Calculations on Nb5Mo3 (P4/mmm) with PET-OMat-S (machine-learned potential) yield an elastic constant C44 of 29.63 GPa, a highest zone-centre vibration of the computed cell of 246.4 cm⁻¹, a Poisson's ratio (Hill average) of 0.393, a longitudinal speed of sound in a polycrystal of 5.347 km/s, a transverse speed of sound in a polycrystal of 2.243 km/s and an elastic Debye temperature of 292.3 K.

Calculations on tetragonal YSc2InC (P4/mmm) with SevenNet-0 (machine-learned potential) yield an elastic constant C44 of 27.75 GPa, a Poisson's ratio (Hill average) of 0.313, a longitudinal speed of sound in a polycrystal of 5.269 km/s, a transverse speed of sound in a polycrystal of 2.747 km/s and an elastic Debye temperature of 333.6 K.

Calculations on tetragonal Fe3Ir4 (I4/mmm) with MACE-MPA-0 (machine-learned potential) yield an elastic constant C44 of 151.3 GPa, a Poisson's ratio (Hill average) of 0.277, a longitudinal speed of sound in a polycrystal of 4.741 km/s, a transverse speed of sound in a polycrystal of 2.633 km/s and an elastic Debye temperature of 367.6 K.

Calculations on rhombohedral CdMg3S3Te (R3m) with PET-OMat-S (machine-learned potential) yield an elastic constant C44 of 14.84 GPa, a Poisson's ratio (Hill average) of 0.341, a longitudinal speed of sound in a polycrystal of 4.653 km/s, a transverse speed of sound in a polycrystal of 2.288 km/s and an elastic Debye temperature of 257.1 K.

With PET-OMat-S+D3(BJ) (machine-learned potential), we obtain for rhombohedral CdHgSe2 (R3m) an elastic constant C44 of 11.76 GPa, a Poisson's ratio (Hill average) of 0.370, a longitudinal speed of sound in a polycrystal of 3.140 km/s, a transverse speed of sound in a polycrystal of 1.427 km/s and an elastic Debye temperature of 155.7 K.

With SevenNet-l3i5 (machine-learned potential), we obtain for Y2Ag5Si2 (P4/mmm) (on the lattice of Y2Pd5Si2) an elastic constant C44 of 44.11 GPa, a Poisson's ratio (Hill average) of 0.360, a longitudinal speed of sound in a polycrystal of 4.768 km/s, a transverse speed of sound in a polycrystal of 2.228 km/s and an elastic Debye temperature of 286.9 K.

With MACE-MPA-0 (machine-learned potential), we obtain for tetragonal Fe5Ga7 (I4mm) an elastic constant C44 of 54.33 GPa, a Poisson's ratio (Hill average) of 0.303, a longitudinal speed of sound in a polycrystal of 4.694 km/s, a transverse speed of sound in a polycrystal of 2.494 km/s and an elastic Debye temperature of 333.7 K.

Calculations on tetragonal TaNiGa2 (P4/mmm) with PET-OMat-S (machine-learned potential) yield an elastic constant C44 of 85.83 GPa, a Poisson's ratio (Hill average) of 0.305, a longitudinal speed of sound in a polycrystal of 4.743 km/s, a transverse speed of sound in a polycrystal of 2.512 km/s and an elastic Debye temperature of 342.3 K.

With SevenNet-l3i5 (machine-learned potential), we obtain for rhombohedral ErAlH6 (R-3m) an elastic constant C44 of 29.36 GPa, a Poisson's ratio (Hill average) of 0.272, a longitudinal speed of sound in a polycrystal of 4.902 km/s, a transverse speed of sound in a polycrystal of 2.744 km/s and an elastic Debye temperature of 447.9 K.

With PBEsol, we obtain for Ag3Ga (Pm-3m) an elastic constant C44 of 45.93 GPa, a Poisson's ratio (Hill average) of 0.388, a longitudinal speed of sound in a polycrystal of 3.834 km/s, a transverse speed of sound in a polycrystal of 1.643 km/s and an elastic Debye temperature of 217.6 K.

Calculations on tetragonal CrFe2Ni9 (P4/mmm) with MACE-MPA-0 (machine-learned potential) yield an elastic constant C44 of 132.6 GPa, a Poisson's ratio (Hill average) of 0.280, a longitudinal speed of sound in a polycrystal of 6.377 km/s, a transverse speed of sound in a polycrystal of 3.524 km/s and an elastic Debye temperature of 522.4 K.

Calculations on rhombohedral Ti2V2C3N (R-3m) with PET-MAD-S 1.6 (machine-learned potential) yield an elastic constant C44 of 194.2 GPa, a Poisson's ratio (Hill average) of 0.224, a longitudinal speed of sound in a polycrystal of 9.220 km/s, a transverse speed of sound in a polycrystal of 5.502 km/s and an elastic Debye temperature of 858.8 K. Experiment gives Ti2V2C3N (alloy, Fm-3m) a Poisson's ratio of 0.2 (sound velocity).

With PET-OMat-S (machine-learned potential), we obtain for trigonal Fe2In (P-3m1) (using the Fe2Al cell parameters) an elastic constant C44 of 86.60 GPa, a Poisson's ratio (Hill average) of 0.383, a longitudinal speed of sound in a polycrystal of 6.364 km/s, a transverse speed of sound in a polycrystal of 2.771 km/s and an elastic Debye temperature of 403.8 K.

With PET-OMAD-S (machine-learned potential), we obtain for tetragonal SrAuSn2Ge (I4mm) an elastic constant C44 of 14.21 GPa, a Poisson's ratio (Hill average) of 0.399, a longitudinal speed of sound in a polycrystal of 3.067 km/s, a transverse speed of sound in a polycrystal of 1.257 km/s and an elastic Debye temperature of 144.9 K.

With PET-OMAD-S (machine-learned potential), we obtain for Cs2AgGeBr5Cl (I4mm) an elastic constant C44 of 11.31 GPa, a Poisson's ratio (Hill average) of 0.318, a longitudinal speed of sound in a polycrystal of 3.046 km/s, a transverse speed of sound in a polycrystal of 1.572 km/s and an elastic Debye temperature of 168.1 K.

Calculations on rhombohedral HgAl4As4Se (R3m) with PET-OMAD-S+D3(BJ) (machine-learned potential) yield an elastic constant C44 of 27.56 GPa, a Poisson's ratio (Hill average) of 0.304, a longitudinal speed of sound in a polycrystal of 4.738 km/s, a transverse speed of sound in a polycrystal of 2.516 km/s and an elastic Debye temperature of 293.8 K.

Calculations on rhombohedral Ca3Ni2O6 (R-3c) with MACE-MPA-0 (machine-learned potential) yield an elastic constant C44 of 56.09 GPa, a Poisson's ratio (Hill average) of 0.276, a longitudinal speed of sound in a polycrystal of 6.938 km/s, a transverse speed of sound in a polycrystal of 3.859 km/s and an elastic Debye temperature of 566.9 K.

Calculations on trigonal MgHg2ZnTe4 (P3m1) with PET-OMAD-S (machine-learned potential) yield an elastic constant C44 of 9.79 GPa, a Poisson's ratio (Hill average) of 0.362, a longitudinal speed of sound in a polycrystal of 2.972 km/s, a transverse speed of sound in a polycrystal of 1.383 km/s and an elastic Debye temperature of 145.2 K.

Calculations on hexagonal UFeSn (P-62m) with PET-OMat-S (machine-learned potential) yield an elastic constant C44 of 74.35 GPa, a Poisson's ratio (Hill average) of 0.333, a longitudinal speed of sound in a polycrystal of 3.894 km/s, a transverse speed of sound in a polycrystal of 1.949 km/s and an elastic Debye temperature of 243.1 K.

With SevenNet-0 (machine-learned potential), we obtain for rhombohedral Cr3N2 (R-3c) an elastic constant C44 of 69.66 GPa, a Poisson's ratio (Hill average) of 0.382, a longitudinal speed of sound in a polycrystal of 6.969 km/s, a transverse speed of sound in a polycrystal of 3.046 km/s and an elastic Debye temperature of 488.6 K.

Calculations on HgMg3S2Te2 (R3m) with MACE-MPA-0 (machine-learned potential) yield an elastic constant C44 of 13.06 GPa, a Poisson's ratio (Hill average) of 0.348, a longitudinal speed of sound in a polycrystal of 3.813 km/s, a transverse speed of sound in a polycrystal of 1.839 km/s and an elastic Debye temperature of 199.4 K.

With PET-OMat-S (machine-learned potential), we obtain for In3Ga4N3As4 (R3m) an elastic constant C44 of 21.73 GPa, a Poisson's ratio (Hill average) of 0.360, a Vickers hardness (empirical estimate) of 3.241 GPa, a longitudinal speed of sound in a polycrystal of 4.185 km/s, a transverse speed of sound in a polycrystal of 1.956 km/s and an elastic Debye temperature of 239.9 K.

Calculations on hexagonal RbKNaAs (P63mc) (using the RbKNaSb cell parameters) with SevenNet-l3i5 (machine-learned potential) yield an elastic constant C44 of 7.27 GPa, a Poisson's ratio (Hill average) of 0.273, a longitudinal speed of sound in a polycrystal of 2.692 km/s, a transverse speed of sound in a polycrystal of 1.505 km/s and an elastic Debye temperature of 145.7 K.

With r2SCAN, we obtain for Gd3TiO (P-4m2) (on the lattice of Gd3ZrO) (remark: doubtful) an elastic constant C44 of 48.74 GPa, a Poisson's ratio (Hill average) of 0.264, a longitudinal speed of sound in a polycrystal of 3.786 km/s, a transverse speed of sound in a polycrystal of 2.145 km/s and an elastic Debye temperature of 247.5 K.

With PET-OMat-S (machine-learned potential), we obtain for tetragonal Ti2Pt8Zn3InGa2 (I4/mmm) an elastic constant C44 of 39.65 GPa, a Poisson's ratio (Hill average) of 0.356, a longitudinal speed of sound in a polycrystal of 4.134 km/s, a transverse speed of sound in a polycrystal of 1.954 km/s and an elastic Debye temperature of 262.7 K.

With PET-MAD-S 1.6 (machine-learned potential), we obtain for hexagonal Hf6CuTe2 (P-62m) an elastic constant C44 of 74.35 GPa, a Poisson's ratio (Hill average) of 0.268, a longitudinal speed of sound in a polycrystal of 4.143 km/s, a transverse speed of sound in a polycrystal of 2.334 km/s and an elastic Debye temperature of 282.0 K.

With MACE-MPA-0 (machine-learned potential), we obtain for Ca4Zn2N2BiSb (P4/mmm) an elastic constant C44 of 43.41 GPa, a Poisson's ratio (Hill average) of 0.235, a longitudinal speed of sound in a polycrystal of 4.552 km/s, a transverse speed of sound in a polycrystal of 2.679 km/s and an elastic Debye temperature of 320.3 K.

With SevenNet-0 (machine-learned potential), we obtain for tetragonal Zn5SeTe4 (I-4) an elastic constant C44 of 20.33 GPa, a Poisson's ratio (Hill average) of 0.346, a longitudinal speed of sound in a polycrystal of 3.427 km/s, a transverse speed of sound in a polycrystal of 1.664 km/s and an elastic Debye temperature of 182.6 K.

With PET-MAD-S 1.6+D3(BJ) (machine-learned potential), we obtain for rhombohedral AsAt3 (R-3) an elastic constant C44 of 6.23 GPa and a Poisson's ratio (Hill average) of 0.229.

With HSE06, we obtain for cubic FeCo2Pb (Fm-3m) (using the FeCo2Ga cell parameters) an elastic constant C44 of 151.7 GPa, a largest spin moment on one atom of 3.297 μB, a Poisson's ratio (Hill average) of 0.342, a longitudinal speed of sound in a polycrystal of 5.955 km/s, a transverse speed of sound in a polycrystal of 2.915 km/s and an elastic Debye temperature of 426.0 K.

Calculations on tetragonal Mn3Ru3Pt2Ni2 (P4mm) with PET-OMat-S (machine-learned potential) (remark: not the ground state) yield an elastic constant C44 of 101.5 GPa, a Poisson's ratio (Hill average) of 0.308, a longitudinal speed of sound in a polycrystal of 5.022 km/s, a transverse speed of sound in a polycrystal of 2.647 km/s and an elastic Debye temperature of 369.4 K.

Calculations on trigonal Hg2Mn6S7Se (P3m1) with MACE-MPA-0 (machine-learned potential) (remark: not the ground state) yield an elastic constant C44 of 11.17 GPa, a Poisson's ratio (Hill average) of 0.367, a longitudinal speed of sound in a polycrystal of 3.606 km/s, a transverse speed of sound in a polycrystal of 1.653 km/s and an elastic Debye temperature of 191.3 K.